Crystal & Space group & Theory & Volume [Å3/atom] & expt. \\
\hline
2H-MoTe2 & - & r²SCAN+rVV10 & 26 & volume = 24.96 Å³/atom (diffraction) \\
cubic RbZn3Sb3 & Pm-3n & r²SCAN+rVV10 & 29 & - \\
cubic Ba2CrUO6 & Fm-3m & r²SCAN+U & 14 & - \\
tetragonal Cs2ScAlS4 & I-4 & r²SCAN+rVV10 & 31 & - \\
manganolangbeinite (K2Mn2(SO4)3) & - & r²SCAN+U+rVV10 & 13 & volume = 13.59 Å³/atom (diffraction) \\
tetragonal La2CdSe4 & I-42d & r²SCAN+rVV10 & 26 & - \\
tetragonal AgO & - & DFT-PBE & 14 & volume = 13.31 Å³/atom (diffraction) \\
rhombohedral La2Th5O13 & R-3m & DFT-r2SCAN & 15 & - \\
cubic W6Ni6C & Fd-3m & DFT-r2SCAN & 12 & - \\
monoclinic As2OS2 & Cm & r²SCAN+rVV10 & 25 & - \\
orthorhombic NbBC & Cmcm & DFT-r2SCAN & 9 & - \\
AgBiCl6 & R-3 & r²SCAN+rVV10 & 26 & - \\
monoclinic Sr2Lu6O11 & C2/m & DFT-r2SCAN & 14 & - \\
Ti2ZnN & Cmcm & DFT-r2SCAN & 13 & - \\
orthorhombic K2MnO3 & Cmcm & r²SCAN+U & 17 & - \\
Li2TiO3 & Cmc21 & r²SCAN+U & 11 & Li2TiO3 (C2/c): volume = 8.86 Å³/atom (diffraction) \\
LiCa3Mg & R-3m & r²SCAN+rVV10 & 34 & - \\
hexagonal Y4Co3Al5 & P-6m2 & DFT-r2SCAN & 19 & - \\
monoclinic Mn2ScO5(OH) & Cm & DFT-r2SCAN & 9 & - \\
hexagonal LuCo3Ge2 & P6/mmm & DFT-r2SCAN & 14 & - \\
tetragonal InBi & P4/nmm & DFT-r2SCAN & 32 & volume = 29.88 Å³/atom (diffraction) \\
tetragonal Li5Hg2As3Se12 & I-4 & DFT-PBEsol & 24 & - \\
tetragonal K2BeSiO4 & I-4 & DFT-r2SCAN & 12 & - \\
HoCrO4 & I41/amd & r²SCAN+U & 13 & volume = 13.21 Å³/atom (diffraction) \\